DFT results

[optB88-vdW] InBPAs (space group R3m, #160), at a pressure of 5 GPa: calculated band gap = 0.00 eV
[HSE06@PBE] Cd2Zn2Se3Te (space group Pmm2, #25): calculated band gap = 1.14 eV
[HSE06] Hg2Zn2S3Se (space group P3m1, #156): calculated band gap = 0.89 eV
[PBE] Fe6CoPt (space group P4/mmm), -0.5% biaxial strain in the (001) plane: calculated band gap = 0.00 eV
[GW (G₀W₀@PBE)] perovskite KTaO3, uniaxial strain ε = -1.5% along [110]: calculated band gap = 3.38 eV [measured: unstrained KTaO3 (Pm-3m): band gap = 3.55 eV (295 K, spectroscopic ellipsometry)]
[WC] InGaP2 (space group P3m1, #156), +4.5% shear deformation between [11-20] and [1-100]: calculated band gap = 0.43 eV [measured: unstrained InGaP2 (phase not stated): band gap = 1.86 eV (lattice-matched to GaAs; varies with ordering)]
[HSE06@PBE] TeSe2 (space group P43212, #96): calculated band gap = 1.01 eV
[HSE03] MgCd4O5 (space group Cm), +1% uniaxial strain along [010]: calculated band gap = 1.30 eV
[HSE06] ZrTi3VN5 (space group I4mm, #107): calculated band gap = 0.00 eV
[r2SCAN] KScF4 (space group I-4m2, #119): calculated band gap = 6.77 eV
[GW (G₀W₀@PBE)] 2H-WSe2, (0001) biaxial strain, ε = -1%: calculated band gap = 1.24 eV [measured: unstrained WSe2 (P63/mmc): band gap = 1.2 eV (indirect)]
[PBEsol] MgAuAl (space group F-43m): calculated band gap = 0.00 eV
[GW (G₀W₀@PBE)] B2NP (space group R3m, #160): calculated band gap = 1.24 eV
[LAK] YNiPdAl3 (space group P63/mmc, #194): calculated band gap = 0.00 eV
[GW (G₀W₀@PBE)] 2H-PbI2: calculated band gap = 3.07 eV [measured: band gap = 2.32 eV (298 K, direct)]
[PBEsol] Fe3CoNi8 (space group Pmmm, #47), (100) biaxial strain, ε = -2.25%: calculated band gap = 0.00 eV
[HSEsol] chalcopyrite CdSnP2 (space group I-42d, #122): calculated band gap = 1.11 eV [measured: band gap = 1.17 eV]
[PBE] Ge2PBr, sheet, -2.4% uniaxial strain along the shortest lattice vector: calculated band gap = 1.11 eV
[PBEsol] zinc-blende SiGe (space group F-43m): calculated band gap = 0.46 eV [measured: Si0.5Ge0.5 (alloy, amorphous): optical gap = 1.43 eV (film, hydrogenated a-Si,Ge:H, about 50 at.% Ge, magnetron sputtered, Tauc plot)]
[GW (G₀W₀@PBE)] ScInAlN3 (space group I4mm, #107): calculated band gap = 1.93 eV
[HSE06] zinc-blende GaSb (space group F-43m), on the lattice of AlSb: calculated band gap = 0.25 eV [measured: unstrained GaSb (F-43m): band gap = 0.8 eV (80 K, optical absorption edge)]
[HSE06@PBE] Ge2N2O (space group Cmc21, #36), uniaxial strain ε = +2.4% along [001]: calculated band gap = 3.81 eV
[HSE06@PBE] CdGa2O4 spinel, uniaxial strain ε = -2% along [110]: calculated band gap = 3.00 eV [measured: unstrained CdGa2O4 (Fd-3m): band gap = 3.5 eV (powder, diffuse reflectance)]
[PBEsol] MgSn2TeO6 (space group Fm-3m, #225): calculated band gap = 2.08 eV
[TPSS] YLuSi2O7 (space group C2), -1.6% uniaxial strain along [001]: calculated band gap = 5.00 eV
[HSE03] Mg2CdZn3O6 (space group P3m1, #156), (11-20) biaxial strain, ε = -2.4%: calculated band gap = 2.89 eV
[revTPSS] Al4NPSb2 (space group R3m, #160): calculated band gap = 0.00 eV
[PBE] LaIn2Sn (space group P4/mmm, #123), (110) biaxial strain, ε = +1%: calculated band gap = 0.00 eV
[LDA] SiCl3 (space group C2/m, #12), +2.25% shear deformation between [010] and [100]: calculated band gap = 4.62 eV
[PBE0] α-SnSe (space group Pnma, #62): calculated band gap = 1.73 eV [measured: band gap = 0.9 eV (Pnma, indirect)]
[PBEsol] SrWO3 (space group Pm-3m), on the lattice of BaWO3: calculated band gap = 0.00 eV
[HSE06] wurtzite InAs (space group P63mc, #186): calculated band gap = 0.26 eV [measured: InAs (wurtzite, P63mc): band gap = 0.48 eV (nanostructure, 10 K, polarized photocurrent spectroscopy)]